Simulation summary

Formula, Symmetry, System, Method, Remark, Result
tetragonal Al1 Cs3 Ga2 Te6, I-4m2, -, r2SCAN+rVV10, -, formation energy from the elements -0.9 eV atom⁻¹
CaHf7O15, P1, -, an estimate of Ce³⁺'s light (PBEsol ΔSCF and a learned potential's force constants), -, estimated Stokes shift of the Ce³⁺ emission 0.41 eV; predicted full width at half maximum of each of the two Ce³⁺ emission sub-bands at 300 K 265 meV
La2TeO6, P21, -, DFT-r2SCAN, -, density 5.98 g/cm³; formation energy with respect to competing phases 26 meV per atom
tetragonal Ni2N (dinickel nitride), P4/mmm, -, DFT-r2SCAN, -, elastic shear modulus 85 GPa; Young's modulus (Y) 229 GPa
Sr6CuFe2WO14, C2, -, r2SCAN+U, the magnetic order is undecided, magnetic moment per atom 0.3 Bohr magnetons per atom
cubic Ho1 In1 Ni4, F-43m, (100) slab, RPBE, -, N adsorption energy (RPBE) -0.10 eV
orthorhombic Hg1 O40 Si8 Sr23, Pmm2, -, DFT-r2SCAN, -, magnetic moment per atom 0.0 Bohr magnetons per atom
monoclinic Ag18 F36 Gd1 Rh5, C2/m, -, DFT-r2SCAN, the magnetic order is undecided, magnetic moment per atom 0.1 Bohr magnetons per atom